Simulation summary

* TiSiC2 (P63mc), on the lattice of ZrSiC2: TPSS calculated band gap Eg 1.06 eV
* AlGa3N4 (#156): HSE06@PBE calculated band gap Eg 3.65 eV [lab value: Al0.25Ga0.75N (alloy): optical gap 4.2 eV (film, nanostructure, 10 K, approximate absorption edge, waveguide layer in GaN quantum dot heterostructure, photoluminescence excitation)]
* MgZnF4 (#65): PBE calculated band gap Eg 5.08 eV
* Cs4CdPb3Br12 (#229), ε_biax = +2.4% in the (001) plane, all other strains zero: HSE06@PBE calculated band gap Eg 2.25 eV
* Ir3NiSi4 (#146): LAK calculated band gap Eg 0.00 eV
* tetragonal BaTiO3 (P4mm), +0.75% biaxial strain in the (100) plane: GW (G₀W₀@PBE) calculated band gap Eg 3.33 eV [lab value: BaTiO3 (P4mm): band gap 3.3 eV (n-type)]
* WMoS4 (#12), at 1.5 GPa: r2SCAN+rVV10 calculated band gap Eg 0.79 eV [lab value: WMoS4 (alloy, P63/mmc) at ambient pressure: band gap 1.4 eV (photoluminescence at ambient conditions)]
* W2SSe3, isolated sheet: PW91 calculated band gap Eg 1.58 eV